formula  space group  theory  enthalpy of formation [eV per atom]  lab value
tetragonal Zn2ScY  #123  r²SCAN  -0.36  -
orthorhombic ZnDyCsSe3  #63  r2SCAN+rVV10  -1.67  -
Y2Pd4InSi3  P-4m2  r²SCAN  -0.86  -
orthorhombic CdYbNa2Sb2  #26  r2SCAN+rVV10  -0.72  -
Na2HgIn3  Pmm2  r²SCAN  -0.24  -
rhombohedral Ta3PuTl2O12  #166  r²SCAN  -2.53  -
AgMgRuF6  P-31c  r²SCAN  -2.33  -
orthorhombic AuNi3Zr8  #21  r²SCAN  -0.33  -
rhombohedral LuGdSb2  #166  r2SCAN+rVV10  -1.28  -
orthorhombic GaAu2Pd3  #65  r²SCAN  -0.36  -
tetragonal PtRhFe2  #123  r²SCAN  -0.28  -
trigonal AlNi4La2Si  #164  r²SCAN  -0.56  -
triclinic Pd2CuNaF8  #2  r²SCAN  -1.78  -
orthorhombic YPoBr  #59  r2SCAN+rVV10  -1.67  -
LaScAgIn  F-43m  r²SCAN  -0.38  -
monoclinic IrRhTa2Ge2  #6  r²SCAN  -0.66  -
monoclinic Pm4N2S3  #12  r²SCAN  -2.14  -
Mn4Al11  P-1  r²SCAN  -0.22  formation enthalpy = -318.1 kJ/mol, or -0.2198 eV/atom
V12MoRu3  P4/mmm  r²SCAN  -0.28  -
monoclinic Tl2FeSe2O6  #12  r2SCAN+U+rVV10  -1.03  -
Y3AlTiS7  P63  r²SCAN  -2.02  -
orthorhombic Dy2SiO4Se  #57  r²SCAN  -3.33  -
monoclinic Ga2Fr2As2O  #12  r2SCAN+rVV10  -0.97  -
Sr3Ga2Ge2  Immm  r²SCAN  -0.70  -
tetragonal GaInK2O4  #82  r²SCAN  -1.87  -
monoclinic K5Rb4As3  #12  r2SCAN+rVV10  -0.36  -
MgAu6Ga  P4/mmm  r²SCAN  -0.20  -
monoclinic ErBO3  #15  r²SCAN  -3.42  -
monoclinic Cr3VAs4  #10  r²SCAN  -0.46  -
Na4LiBi5  P4/mmm  r2SCAN+rVV10  -0.39  -
BaRhBiAs  P4/nmm  r2SCAN+rVV10  -0.81  -
Au4In3Sb3  P3m1  r²SCAN  -0.12  -